Within r²SCAN, Ti4GaC3 MAX phase is found to have a lattice constant a of 3.080 Å and a lattice constant c of 23.18 Å. Experimentally, it has a = 3.06 Å (MAX phase). A neutral Al vacancy (site 2 of 2) in Sc2InAl2N5 [Imm2] (50-atom cell) was studied in r²SCAN (remark: doubtful: the moment doesn't fit the electron count, so bands are partly filled on this k-mesh), where its net spin moment of the cell equals 2.843 μB and its largest spin moment on one atom equals 0.510 μB. Within GGA-PBEsol, monoclinic Mg6Pt5Ag [P2/m] is found to have a bulk modulus of 124 GPa. Within r²SCAN, H substituting for O in tetragonal LaVO4 [I41/amd] (3.12% H) (remark: doubtful) is found to have a calculated widest gap near the Fermi level of 2.810 eV. When LaVO4 (P21/c) is measured, the optical gap is 3.4 eV (roughly, from a Tauc plot that assumes an indirect gap, at room temperature, by diffuse reflectance, on a polycrystal). BaSrSnO4 [Cmc21] was studied in rigid-ion Morse (force field) (remark: doubtful), where its volume equals 15.7 Å³ per atom. Within LAK, Nb3W3Ga2 [R32] is found to have a density of states within about 0.4 eV of the Fermi level of 0.847 states/eV per atom. Within HSE, NbRu2Al [Fm-3m] is found to have a density of states within about 0.4 eV of the Fermi level of 0.021 states/eV per atom. Within TM, a (10-10) film of Hf2Ni4ZnIn (about 7 Å thick, with Pt for the outermost Ni) is found to have a calculated band gap of 0.00 eV.